DFT results

With r2SCAN, we obtain for orthorhombic indium(III) tungstate (under biaxial strain of +3% in the (001) plane) a ΔE vs. the undeformed cell of 6.612 meV per atom and a mean in-plane stress σ∥ (positive = tensile) of 1.797 GPa.
With SevenNet-l3i5 (machine-learned potential), we obtain for NiMn₃Y₂Si₄ (space group No. 115) a C44 of 66.45 GPa, a Poisson's ratio νH in the Hill approximation of 0.288, a polycrystalline longitudinal elastic wave velocity vl of 6.061 km s⁻¹, a polycrystalline transverse sound velocity of 3.308 km s⁻¹ and a θD^el of 439.8 K.
With LDA, we obtain for Ga₂SeSTe (space group No. 9) ([010], [001] shear strain component = +4.5%) an optical absorption threshold at 10 per micron of 2.322 eV, a reflectance (589 nm) of 29.84 %, an index of refraction at 589 nm of 3.380, an extinction coefficient k at 589 nm of 0.294, an index of refraction at 193 nm of 1.766 and an extinction coefficient k at 193 nm of 1.989.
With PBEsol, we obtain for Hg₃Sc₂Sb₄ (space group No. 215) (uniaxial strain ∥ [110]: +3.6%) a ΔE vs. the undeformed cell of 3.474 meV per atom and an axial stress under uniaxial loading (tensile positive) of 1.051 GPa.
Measurements on Np (orthorhombic, Pnma) find a density of 20.25 g/cm³. Calculations on neptunium (Np) (space group No. 229) with PBEsol yield a lattice parameter along the a axis of 3.232 Å, a mass density of 23.31 g/cc and a mean nearest-neighbor separation of 2.799 Å.
With BEEF-vdW, we obtain for AlCo₃Ti₂ (space group No. 166) a lowest optical-branch frequency at the BZ center (negative for an imaginary mode) of 34.10 1/cm.
Calculations on WRh2Al (space group P4/mmm) with SCAN yield a N(E) within ~0.2 eV of EF of 0.241 states/eV per atom and an average Fermi velocity of 7.420 10⁵ m/s.
With r²SCANh, we obtain for sodium lanthanum titanate (NaLaTi₂O₆) (space group No. 123) a calculated band gap of 3.25 eV.
Calculations on Al₂BaGeO₆ (space group No. 148) with HLE16 (remark: doubtful) yield a mh* (harmonic average over directions) of 2.690 m_e.
With r²SCAN+D3(BJ), we obtain for Sc2GeAt2 (space group R-3m) a calculated band gap of 0.15 eV.
Experiment gives FeGe2 (tetragonal Al2Cu type, I4/mcm) an ordered moment of 1.2 μB (for Fe). With AM05, we obtain for iron digermanide (FeGe₂) (space group No. 123) (ferromagnetic (001) planes stacked antiferromagnetically) a maximum spin magnetic moment on a single atom of 0.000 μ_B.
With r2SCAN, we obtain for Sc₃Al₅ (space group No. 65) a lowest optical-branch frequency at the BZ center (negative for an imaginary mode) of 90.69 1/cm.
Calculations on Ta3NbO5 (space group Cm) (on the lattice of Ta3NbN5) with r2SCAN yield a calculated band gap of 0.00 eV.
Calculations on Au₂CsBr₃ (space group No. 63) with PBEsol yield a me* of 0.37 m_e.
With HSE06, we obtain for Ru4RhNi (space group P3m1) (at 7.5 GPa) an atomic volume of 12.6 A^3/atom.
Calculations on α-tetrathiafulvalene (C₆H₄S₄) (space group No. 14) with rVV10 yield a calculated minimum direct band gap of 1.221 eV.